- Sc4Sr3O9 in R3, Mg-for-Sc substitution (MgSc): the study of a defect (r2SCAN, against HSE06's band edges, with one trapped carrier's self-interaction removed) defect's formation energy in mid-gap, under the growth that favours it -0.61 eV
- Sn2AlPt2NiZr3Li in Imm2: DFT-PBEsol bulk modulus 139 GPa
- (11-20) CuScSb surface in R3m: DFT (r2SCAN) surface energy 1.2 J/m2
- cubic MoFeSr2O6: DFT (r2SCAN) volume 12 Å³/atom [lab value: MoFeSr2O6 (I4/mmm): volume = 12.28 Å³/atom (diffraction)]
- MgLiSb in P4_2/mmc: r2SCAN+rVV10 magnetic moment 0.0 μB/atom
- SnHgAg2Te2S2 in C2: r2SCAN+rVV10 shear modulus 13 GPa, Young's modulus 35 GPa
- Sc3Hf6Ti3AsTe23 in P31m, (0001) surface: the study of adsorption in HSE06+D4 (starting from r2SCAN's structures) adsorption energy of COOH by HSE06+D4 -1.01 eV, adsorption energy of HCOO by HSE06+D4 -0.79 eV, adsorption energy of COOH less that of HCOO by HSE06+D4 -0.22 eV
- Ni2Cr in C2/m: DFT (r2SCAN) largest atomic moment 2.54 μB, magnetisation 0.25 T, size of the spin polarisation at Fermi level 17 %, lead of parallel spins over the best other order -240 meV per magnetic atom
- SrCa2O3 in P-3m1: r2SCAN, of the electrons alone, at long wavelengths refractive index 1.881, birefringence 0.001
- (112) Ba4As2Te surface in I-42d: DFT (r2SCAN) surface energy 0.5 J/m2
- HgBeSi2As4 in I-4: r2SCAN+rVV10 formation energy -0.1 eV/atom
- Zr2Hf2SrLi6N8 in R-3m, neutral N vacancy defect (VN), N-rich limit: DFT (r2SCAN) formation energy 3.8 eV
- CsSc2PaS4 in R-3m: DFT (r2SCAN) shear modulus 45 GPa, Young's modulus 113 GPa
- (10-10) GaTi2C MAX phase surface: DFT (r2SCAN) surface energy 2.0 J/m2
- Ga2ZnGe2Te2S in P-3m1: hybrid DFT (HSE06) calculated band gap 1.4 eV
- Nd2PdO4 in P21/c, no spin: DFT (r2SCAN) density 7.53 g/cm³ [lab value: Nd2PdO4 (I4/mmm): density = 7.654 g/cm³ (X-ray density, X-ray powder diffraction)]